Simulation summary

AgInSn (C2/m), uniaxial [001] strain of +2% | r2SCAN meta-GGA | lattice parameter a 7.838 Å | lattice parameter b 4.508 Å | lattice parameter c 8.879 Å | theoretical density 7.595 g/cm^3 | mean NN distance 2.833 Å | shortest center-to-vertex distance in the Ag coordination polyhedron 2.799 Å
InAuAs2 (C2/m) | r2SCAN meta-GGA | lattice parameter a 11.57 Å | lattice parameter b 3.685 Å | lattice parameter c 4.394 Å | theoretical density 8.560 g/cm^3 | mean NN distance 2.591 Å | conventional unit-cell parameter β 107.1 deg
carbon diselenide (Pbcn) | r2SCAN+rVV10 | lattice parameter a 6.071 Å | lattice parameter b 7.938 Å | lattice parameter c 7.233 Å | theoretical density 3.239 g/cm^3 | mean NN distance 1.692 Å | minimum distance from C to any other atom 1.692 Å
cubic cesium lead bromide (Pm-3m) | DFT (PBEsol) | lattice parameter a 5.866 Å | theoretical density 4.770 g/cm^3 | mean NN distance 3.176 Å | shortest center-to-vertex distance in the Cs coordination polyhedron 4.148 Å | maximum distance from Cs to its first-shell neighbors 4.148 Å; vs lab value: a = 5.87 Å (diffraction); CsPbBr3 (orthorhombic, Pnma): density 4.86 g/cm³